Simulation summary

TiGeO3 [R-3]; optB86b-vdW; volume: 14.0 Å³ per atom
BaCs6Br8 [R-3]; HSE; calculated direct gap Eg^dir: 5.40 eV; calculated band gap with SOC: 5.19 eV
CsVOF4 [Pnma]; r²SCAN; volume: 17.4 Å³ per atom [observed: volume = 17.43 Å³/atom (diffraction)]
Zn2IrTi [Pmmn]; r²SCAN; magnetic moment per atom: 0.00 Bohr magnetons per atom
InGeTe3 (0001) surface [R-3]; HSE06, as a correction to r²SCAN+rVV10; ionization potential from the HSE06 hybrid functional: 5.41 eV; depth of the HSE06 conduction band edge below the vacuum level at the most stable surface: 4.46 eV
BaGe4O9 (barium tetragermanate) [P321]; HSE; calculated direct gap Eg^dir: 5.20 eV; calculated band gap with SOC: 5.20 eV
AlInCu2Se4 [I-4]; r²SCAN (remark: no self-trapped carrier was found); hole self-trapping energy: 0.00 eV
K2SnSe2 [P21/c], Cu on Sn's site; the study of a defect in HSE06 (with r²SCAN+rVV10's lattice and size correction); HSE06 donor ionization energy: 1.20 eV; defect acceptor charge transition level (CTL) relative to EV from the HSE06 hybrid functional: 0.61 eV; HSE06 energy separation between the deepest defect level and the nearest band edge: 0.61 eV
Ni2Mg (111) surface [Fd-3m]; r²SCAN+rVV10; surface formation energy: 2.07 J/m²
Zr3LiN4 [I4/mmm]; r²SCAN; density ρ: 6.05 g/cm³; cohesive energy of the solid: 6.48 eV per atom; N(EF): 0.142 per eV per atom
RhGa7Cu8O16 [C2/m]; r²SCANh; density ρ: 6.44 g/cm³; E_hull (compound itself excluded from the hull): -5 meV/atom
Sn15TiO32 [Fmmm]; r²SCANh; E_f: -1.95 eV per atom
GaTc2Pa [Fm-3m]; r²SCAN; magnetic moment per atom: 0.00 Bohr magnetons per atom
Zn2HgMgSe4 [I-42m]; HSE06 with spin-orbit coupling where it matters, averaged at 300 K, over all directions; ⟨mh*⟩ (HSE06): 0.74 m_e
MgCa2BaSi2O8 [P-3]; r²SCAN; bulk modulus B0: 115 GPa
Sr5Sb2O2 [Ima2], Cu(Sr); r²SCAN+rVV10, against HSE06's band edges; acceptor CTL w.r.t. VBM: 0.20 eV; deepest defect level measured from the nearest band edge: 0.20 eV